Computed values

r2SCAN predicts that Rh3 V1 (space group Pm-3m, cubic) has a volume per atom of 13.4 Å³ per atom. As measured, it has a volume of 13.55 Å³/atom (diffraction).

PET-OMAD-S (machine-learned potential) predicts that Ruddlesden-Popper Sr2HfO4 (space group I4/mmm) (-2% uniaxial strain along [100]) has a strain-induced change in total energy of 5.115 meV atom⁻¹ and an axial stress under uniaxial loading (tensile positive) of -5.602 GPa.

revPBE predicts that a 2D form of Sb2 Te3 has an electron affinity χ of 4.33 eV.

SCAN predicts that TaGeSi (space group Fdd2) (+1% uniaxial strain along [100]) has a D(E) averaged from about 0.2 eV below to about 0.2 eV above E_F of 0.277 states/eV per atom.

PET-OMat-S (machine-learned potential) gives ScTaPd6 (space group P4/mmm) (-3% uniaxial strain along [110]) a volume per atom of 15.6 Å³ per atom.

PBEsol predicts that C3 Nb4 Si1 (space group P63/mmc, hexagonal) has a volume per atom of 12.3 Å³ per atom.

PBEsol gives F3 Rh1 (space group R-3c, rhombohedral) an orientationally averaged effective hole mass (harmonic average) of 2.675 m_e.

SevenNet-0 (machine-learned potential) predicts that ordered Sn0.25Ge0.75 (space group R3m, rhombohedral) (-0.5% equibiaxial strain in (0001)) has a volume per atom of 26.8 Å³ per atom.

revTPSS gives Al1 As1 Bi1 P1 (space group Pmm2, orthorhombic) (external pressure of 0.5 GPa) (remark: doubtful) a D(E) averaged from about 0.2 eV below to about 0.2 eV above E_F of 0.176 states/eV per atom.

PBE+D3(BJ) predicts that Mo2SeTe3 (space group P3m1) (-2.25% biaxial strain in the (0001) plane, other dimensions held) (remark: doubtful) has an orientationally averaged effective hole mass (harmonic average) of 0.634 m_e and a strain-induced change in total energy of 14.11 meV atom⁻¹.

PET-OMAD-S (machine-learned potential) gives Nb1 O6 Sr2 Ti1 (space group P4/mmm, tetragonal) (ε_biax = +4.5% in the (100) plane, all other strains zero) a strain-induced change in total energy of 59.73 meV atom⁻¹ and a mean in-plane stress σ_∥ (positive = tensile) of 15.31 GPa.

vdW-DF-C09 gives ordered Sn0.25Si0.75 (space group P3m1, trigonal) a softest optical mode frequency at q = 0 (negative if unstable) of 60.76 cm^-1.

r2SCAN+SOC gives YInF6 (space group P4/mmm) a volume per atom of 19.2 Å³ per atom.

PBE+D3(BJ) gives F4 H4 In1 N1 (space group I4/mcm, tetragonal) a volume per atom of 10.9 Å³ per atom.

PET-OMat-S+D3(BJ) (machine-learned potential) gives K1 Lu1 S2 (space group R-3m, rhombohedral) (-1.5% equibiaxial strain in (10-10)) a strain-induced change in total energy of 3.629 meV atom⁻¹ and a mean in-plane stress σ_∥ (positive = tensile) of -1.643 GPa.

r2SCAN gives La1 O3 Y1 (space group P3m1, trigonal) a volumetric mass density of 6.112 g/cc, a ⟨d_NN⟩ of 2.329 Å, an a-axis length of 3.801 Å, a unit-cell parameter c of 5.990 Å and a mean distance d_avg of the 4 nearest atoms from the La site of 2.400 Å.

PET-OMAD-S (machine-learned potential) predicts that Ba1 Ge2 Hf1 In1 (space group Cmmm, orthorhombic) has a G_VRH of 20.52 GPa, a VRH-averaged elastic modulus E of 54.98 GPa, a Hill-averaged Poisson ratio of 0.340, a polycrystalline longitudinal sound velocity of 3.277 km s⁻¹, an isotropic aggregate V_S of 1.613 km s⁻¹ and a Debye characteristic temperature from elastic data of 186.3 K.

LDA predicts that Hg1 Mn5 Se2 Te4 (space group P3m1, trigonal) (remark: doubtful) has a D(E) averaged from about 0.4 eV below to about 0.4 eV above E_F of 0.336 states/eV per atom and a spin polarization near the Fermi level of -30.37 %.

rev-vdW-DF2 predicts that Ag1 N1 O2 (space group Imm2, orthorhombic) ([100] axis strained by +2.4%, remaining dimensions unchanged) has a CBM effective mass of 1.65 m_e.

LDA gives layered LiVS2 a D(E) averaged from about 0.2 eV below to about 0.2 eV above E_F of 0.420 states/eV per atom and an average electron speed at the Fermi level of 3.040 10⁵ m/s.

PBE+U gives Li1 O4 P1 V1 (space group Cmcm, orthorhombic) a magnetization M of 0.00 μ_B/atom.

PBEsol predicts that Al2 In4 P3 Sb3 (space group Cm, monoclinic) has a mean distance d_avg of the 4 nearest atoms from the Sb site of 2.722 Å.

PBEsol gives LuYAl2O6 (space group Imm2) a CBM effective mass of 0.78 m_e.

rigid-ion Morse (force field) predicts that Ba2 O6 Sn1 Ti1 (space group Pmm2, orthorhombic) (ε_biax = +1% in the (010) plane, all other strains zero) (remark: doubtful) has a strain-induced change in total energy of 2.883 meV atom⁻¹ and a mean in-plane stress σ_∥ (positive = tensile) of 3.339 GPa.

PBEsol predicts that Ba2 Fe1 Nb1 O6 (space group P4/mmm, tetragonal) (P4/mmm ordered phase, 67% dissimilar pairs) has a volume per atom of 13.0 Å³ per atom.

PET-OMat-S (machine-learned potential) gives ordered HgS0.5Se0.5 (space group P3m1, trigonal) (+1% uniaxial deformation along [0001]) a volume per atom of 29.0 Å³ per atom.

PBE predicts that Al1 B1 Ga1 P3 (space group C2221, orthorhombic) has a ΔE_f of -0.37 eV/atom.

LDA predicts that C2 Nb1 Si1 (space group P3m1, trigonal) (P3m1 ordered phase, 25% dissimilar pairs) (remark: doubtful: it includes the strain energy of another functional's geometry) has a ΔE vs. P63mc order of -106.1 meV atom⁻¹.

PET-OMAD-S (machine-learned potential) gives Cd2Zn2S3Se (space group P3m1) (+3% biaxial strain in the (0001) plane) a volume per atom of 23.5 Å³ per atom.

HSE06 predicts that InGaAlP3 (space group P3m1) (on the lattice of InGaAlAs3) has a computed smallest direct gap of 1.433 eV.

PBEsol gives ordered AlAs0.25Sb0.75 (space group I-42m, tetragonal) (+1.2% equibiaxial strain in (001)) a softest optical mode frequency at q = 0 (negative if unstable) of 67.98 cm^-1.

PBE gives a 2D form of Ge1 Mg2 S1 Se6 an ionization energy of 6.07 eV.